DFT results

We ran r2SCAN on LiAu5Al [P4/mmm] and found that its cell volume per atom is 17.3 Å^3/atom.

Experimentally, TiRu (Pm-3m) has a volume of 14.47 Å³/atom (diffraction). When B2 TiRu [Pm-3m] is calculated with r2SCAN, the cell volume per atom is 14.5 Å^3/atom.

We ran GFN1-xTB (tight binding) on ordered GaSb0.2As0.8 [I-4] and found that its cell volume per atom is 25.0 Å^3/atom.

We ran r2SCAN on Bi8PdRh3 [C2/m] and found that its cell volume per atom is 25.1 Å^3/atom.

When TiAgZnAl [F-43m] is calculated with rev-vdW-DF2, the cell volume per atom is 16.0 Å^3/atom.

As measured, unstrained BaTiO3 (R3m) has a volume of 12.84 Å³/atom (diffraction). We ran SevenNet-l3i5 (machine-learned potential) on rhombohedral BaTiO3 (uniaxial strain ε = +0.75% along [11-20]) and found that its cell volume per atom is 13.6 Å^3/atom.

We ran PBEsol+D3 on InGaSTe [P-3m1] (under biaxial strain of -1% in the (0001) plane) and found that its cell volume per atom is 26.3 Å^3/atom.

We ran SCAN+rVV10 on NaN3 [R-3m] and found that its cell volume per atom is 13.7 Å^3/atom.

When ZnSc2SnN4 [I-4] is calculated with MACE-MPA-0 (machine-learned potential), the cell volume per atom is 14.3 Å^3/atom.

We ran SevenNet-0+D3(BJ) (machine-learned potential) on CuAgS2C2O6F6 [R3] and found that its cell volume per atom is 13.4 Å^3/atom.

We ran PET-OMat-S (machine-learned potential) on ScAgS2 [P3m1] and found that its cell volume per atom is 21.1 Å^3/atom.

We ran r2SCAN on Zr4PdAg [P4/mmm] and found that its cell volume per atom is 20.7 Å^3/atom.

We ran HSE06 on Pb3Sn3Se2Te4 [C2/m] and found that its cell volume per atom is 31.8 Å^3/atom.

When CaTaIr2Al [I-4m2] is calculated with WC, the cell volume per atom is 19.1 Å^3/atom.

We ran r2SCAN on ordered Cd0.2Hg0.8Se [Imm2] and found that its cell volume per atom is 29.4 Å^3/atom.

We ran PET-MAD-S 1.6 (machine-learned potential) on Al2Ga2AsSb3 [Pmm2] and found that its cell volume per atom is 27.5 Å^3/atom.

In the lab, unstrained AgGaTe2 (I-42d) shows a volume of 29.51 Å³/atom (diffraction). When chalcopyrite AgGaTe2 (under biaxial strain of -1.5% in the (110) plane) is calculated with r2SCAN, the cell volume per atom is 30.2 Å^3/atom.

When Mg2HgZn5Te8 [P3m1] is calculated with r2SCAN+rVV10, the cell volume per atom is 30.2 Å^3/atom.

When Y2CoNiSe6 [R-3] is calculated with PET-OMat-S (machine-learned potential), the cell volume per atom is 20.0 Å^3/atom.

When Zr3InN [Pm-3m] is calculated with PET-OMat-S (machine-learned potential), the cell volume per atom is 18.4 Å^3/atom.

When Ba3HfZrTiO9 [P3m1] (-1% biaxial strain in the (0001) plane) is calculated with optB88-vdW, the cell volume per atom is 14.1 Å^3/atom.

We ran r2SCAN on HfNbNi [Ima2] and found that its cell volume per atom is 16.5 Å^3/atom.

We ran PBEsol on ordered TaGe0.25Sn0.75 [Cmmm] and found that its cell volume per atom is 18.7 Å^3/atom.

When TaW2MoN4 [Pmm2] is calculated with r2SCAN, the cell volume per atom is 10.3 Å^3/atom.